{"formula": "Si2CO6", "sg": "C2", "case": "at 2 GPa", "xc": "LDA", "cell parameter a [Å]": 7.410, "b-axis length [Å]": 4.761, "lattice constant c [Å]": 5.013, "calculated density [g/cm³]": 3.083, "mean nearest-neighbour distance [Å]": 1.477, "min. C–1NN distance [Å]": 1.375}
{"formula": "4H-Ge", "sg": "P63/mmc", "case": "+0.75% biaxial strain in the (10-10) plane", "xc": "MACE-MPA-0 (machine-learned potential)", "lowest ω_opt(Γ) (< 0 if imaginary) [cm-1]": 57.91}
{"formula": "wurtzite CdSe", "sg": "P6₃mc", "case": "at 2 GPa", "xc": "HSE06@PBE", "calculated direct gap Eg,dir [eV]": 1.470, "experimental value": "CdSe (wurtzite, P63mc) at ambient pressure: band gap 1.73 eV"}
{"formula": "Ag₂ZnGeS₄", "sg": "I4̄", "case": "+0.75% biaxial strain in the (001) plane", "xc": "LDA", "cell parameter a [Å]": 5.602, "lattice constant c [Å]": 10.31, "calculated density [g/cm³]": 4.949, "mean nearest-neighbour distance [Å]": 2.302, "min. Ag–1NN distance [Å]": 2.457, "longest Ag bond length in the first coordination shell [Å]": 2.484, "experimental value": "unstrained Ag2ZnGeS4 (tetragonal): density 4.6799 g/cm³ (calculated from X-ray cell)"}
{"formula": "Rh", "case": "at 10 GPa", "xc": "CHGNet 0.3.0 (machine-learned potential)", "atomic volume [A^3/atom]": 13.7, "experimental value": "Rh (Fm-3m) at ambient pressure: volume 13.75 Å³/atom (diffraction)"}
{"formula": "ordered Al₀.₅In₀.₅N", "sg": "P3m1", "xc": "PBEsol", "remark": "doubtful", "static dielectric constant": 10.9}
{"formula": "InGa₃Al₂P₆", "sg": "P4̄m2", "case": "-3% biaxial strain in the (110) plane", "xc": "PBEsol", "cell parameter a [Å]": 3.902, "lattice constant c [Å]": 16.09, "calculated density [g/cm³]": 3.829, "mean nearest-neighbour distance [Å]": 2.355, "min. Al–1NN distance [Å]": 2.347, "longest Al bond length in the first coordination shell [Å]": 2.347}
{"formula": "TiSn₃S₄Se₄", "sg": "C2/m", "case": "+2.4% uniaxial strain along [001]", "xc": "r2SCAN", "longest S bond length in the first coordination shell [Å]": 2.617, "avg. transverse strain εT [%]": -0.575}
{"formula": "CaCdF4", "sg": "R-3m", "case": "+0.75% biaxial strain in the (10-10) plane", "xc": "LDA", "calculated direct gap Eg,dir [eV]": 4.218}
{"formula": "PbSnSSe", "sg": "Amm2", "case": "+0.8% uniaxial strain along [100]", "xc": "rev-vdW-DF2", "reciprocal of the direction-averaged inverse hole effective mass [mₑ]": 0.146, "ΔE vs. the undeformed cell [meV atom⁻¹]": 0.258, "uniaxial stress (tension positive) [GPa]": 0.421}
{"formula": "ordered Hf₀.₅Zr₀.₅O₂", "sg": "P2₁", "xc": "PBEsol", "min. O–1NN distance [Å]": 2.034, "longest O bond length in the first coordination shell [Å]": 2.242}
{"formula": "ordered In₀.₅Ga₁.₅O₃", "sg": "R3", "case": "+2% biaxial strain in the (0001) plane", "xc": "GFN1-xTB (tight binding)", "ΔE vs. the undeformed cell [meV atom⁻¹]": 7.061, "average of the two in-plane principal stresses (tension taken as positive) [GPa]": 4.953}